First-principles data

| formula | symmetry | case | functional | remark | result | lab value |
|---|---|---|---|---|---|---|
| Hf4MnGa | P4/mcc | - | HSE06 | - | volume 19.8 A^3/atom | - |
| Al5P2As2Sb | C2 | - | r²SCAN | - | theoretical density 3.380 g/cm3; mean nearest-neighbour (NN) spacing 2.422 Å; unit-cell edge length a 12.70 Å; b-axis lattice constant 5.693 Å; unit-cell edge length c 8.984 Å; β angle of the conventional unit cell 134.9 ° | - |
| 8H-SiC | P63mc | +1.8% shear strain between [11-20] and [1-100] | PBEsol | - | strong-absorption onset (α = 10 μm⁻¹) 4.467 eV; reflectance at 589 nm 22.91 %; index of refraction at 589 nm 2.836; k (589 nm) 0.000; index of refraction at 193 nm 3.913; k (193 nm) 2.065 | unstrained SiC (moissanite, P63mc): refractive index = 2.69 (single crystal) |
| Ba2GaSnP | P2_1/m | - | SevenNet-0 (machine-learned potential) | - | lowest zone-center optical phonon frequency (negative if imaginary) 43.52 cm^-1 | - |
| LiLuNiPb | F-43m | (001) biaxial strain, ε_∥ = +1.5%, ε_⊥ = 0 | PBEsol | doubtful: the gap is so narrow that the bands may be inverted | electron band mass 0.66 mₑ | - |
| Zn2SnGeN4 | Pmn21 | - | PET-MAD-S 1.6 (machine-learned potential) | - | bulk modulus K 163 GPa | - |
| Ag3TlGa2S6 | I-4 | using the Ag3TlGa2Se6 cell parameters | r²SCAN | - | VRH shear modulus G 18.81 GPa; E_Hill 46.28 GPa; second-order elastic constant C11 46.16 GPa; second-order elastic constant C12 18.26 GPa; second-order elastic constant C13 20.61 GPa | - |
| TiCoNi2 | P4/mmm | (001)-plane biaxial strain: +1% | PBEsol | - | volume 11.3 A^3/atom | - |
| Os3O6Br5Cl | Fmm2 | - | r²SCAN+D3(BJ) | - | largest O–ligand distance in the first coordination shell 1.855 Å | - |
| ScMnPd6 | P4/mmm | - | PBEsol | without LO-TO splitting | highest optical phonon frequency at Γ 223 cm^-1 | - |
| Mn4Al4Si3Ge | I4mm | ferromagnetic configuration | r²SCAN | doubtful | heat of formation -0.26 eV per atom | - |
| Sn4ZnTe5 | R-3m | - | r²SCAN | - | heat of formation -0.24 eV per atom | - |
| LaFe2AlO6 | P4/mmm | - | SevenNet-l3i5 (machine-learned potential) | - | volume 11.8 A^3/atom | - |
| PdAuSb2 | P-3m1 | at a pressure of 4 GPa | mBEEF | - | theoretical band gap E_g 0.00 eV | - |
| AlNbO4 | P2_12_12 | (100)-plane biaxial strain: -1% | GW (G₀W₀@r²SCAN) | - | theoretical E_g (direct) 4.197 eV | - |
| U2Fe3Al | P63/mmc | - | r²SCAN | doubtful | heat of formation -0.07 eV per atom | - |
| Mg4SSe2Te | C222 | P-4m2 order | PBEsol | - | volume 26.8 A^3/atom | - |
| CsTiSe2 | C2/c | - | HSE06 | doubtful | electron band mass 1.62 mₑ | - |
| Sr2FePbO6 | I4/m | - | CHGNet 0.3.0 (machine-learned potential) | not the ground state | volume 13.8 A^3/atom | - |
| Sr2RuS4 | I4/mmm | at 2 GPa | PBEsol | - | D(E) averaged from about 0.2 eV below to about 0.2 eV above E_F 0.648 states/eV per atom | - |
| Ca3Sc2O6 | I4/mmm | - | PBEsol | - | electron band mass 1.49 mₑ | - |
| Rb2AgHoF6 | I4/m | - | mBEEF | - | largest atomic spin magnetic moment 3.825 μ_B | - |
| HfNiCuAl | P-3m1 | - | r²SCAN+rVV10 | - | heat of formation -0.51 eV per atom | - |
| β-MoB | - | ε_[010] = +1.6%, uniaxial | PBEsol | - | volume 10.2 A^3/atom | unstrained MoB (I41/amd): volume = 10.23 Å³/atom (diffraction) |
| CuAgC4N6 | Amm2 | (001)-plane biaxial strain: +1% | HSE06 | - | theoretical band gap E_g 3.70 eV | - |
| Sr2OTe | P4/nmm | at a pressure of 8 GPa | evGW0@r²SCAN | - | theoretical E_g (direct) 3.009 eV; optical transition energy (median) 7.465 eV | - |
| Hf3Ga3Al2 | Pmmm | - | PET-OMAD-S (machine-learned potential) | without LO-TO splitting | highest optical phonon frequency at Γ 299 cm^-1 | - |
| Ru6Al5Si | Cmmm | - | BLYP | - | D(E) averaged from about 0.4 eV below to about 0.4 eV above E_F 0.654 states/eV per atom | - |
| Ba2LaIrO6 | C2/m | (001)-plane biaxial strain: +1% | HSE06 | - | largest atomic spin magnetic moment 1.297 μ_B | - |
| GaBr2I | C2/m | at a pressure of 6 GPa | optB88-vdW | - | electron band mass 1.05 mₑ | - |
| Sc2NbSb | P4/mmm | - | RPA@r²SCAN | - | heat of formation -0.40 eV per atom | - |
| Ba2MoWO8 | I-4 | - | PET-MAD-S 1.6 (machine-learned potential) | - | volume 16.8 A^3/atom | - |